Computed values

With HSEsol, we obtain for the (001) surface of MgHf2O5 [Cmcm] (10.5 Å film) a theoretical smallest direct gap of 5.224 eV. Calculations on a neutral vacant O site (Va_{O}) in seifertite (silica) [#60] (in the silicon-rich limit, using a cell of 24 atoms) with AM05 (remark: doubtful: it includes the strain energy of another functional's geometry) yield a defect formation energy of 2.4 eV. Calculations on a nanosheet of In2SeTe [#160] (2-layer slab) with PBE+D3(BJ) yield a cleavage energy of 0.3 J/m². With PBEsol, we obtain for wurtzite AlN [P63mc] a volume of 10 Å³ per atom. When it is measured, the volume is 10.43 Å³/atom (diffraction).